Computed values

| crystal | symmetry | case | functional | result | expt. |
|---|---|---|---|---|---|
| chalcopyrite CdGeAs2 | I-42d | +1.5% biaxial strain in the (110) plane | PET-OMat-S (machine-learned potential) | strain energy 3.574 meV per atom; average in-plane stress (tensile positive) 1.415 GPa | - |
| Ti4WIn3 | P4/mmm | - | DFT-PBEsol | lattice parameter along the a axis 3.191 Å; unit-cell edge length c 13.98 Å; crystallographic density D_x 8.395 g/cm3; average nearest-neighbour interatomic distance 2.823 Å | - |
| Ag15P4S16Cl3 | I-43d, no. 220 | biaxially strained by -1.5% in the (110) plane | DFT-HSE06 | volume per atom 22.0 Å^3/atom | unstrained Ag15P4S16Cl3 (I-43d): volume = 21.49 Å³/atom (diffraction) |
| ScBiGa2O6 | P-3, no. 147 | - | DFT-PBEsol | direction-averaged hole mass m_h (harmonic mean) 2.358 mₑ | - |
| Sc5SeS4 | R-3m, no. 166 | - | r2SCAN+D3(BJ)-ATM | formation enthalpy -2.16 eV/atom | - |
| InGa3P3Sb | P3m1 | on the lattice of InGa3As3Sb | DFT-PBEsol | average nearest-neighbour interatomic distance 2.489 Å; P-site bond length averaged over the 4 nearest neighbours 2.520 Å | - |
| B1 cadmium telluride | - | - | DFT-HSE06 | volume per atom 28.0 Å^3/atom | CdTe (F-43m): volume = 34.01 Å³/atom (diffraction) |
| VRh8 | I4/mmm, no. 139 | pressurized to 6 GPa | r2SCAN+SOC | DOS within ~0.2 eV of E_F 0.994 states/eV per atom | - |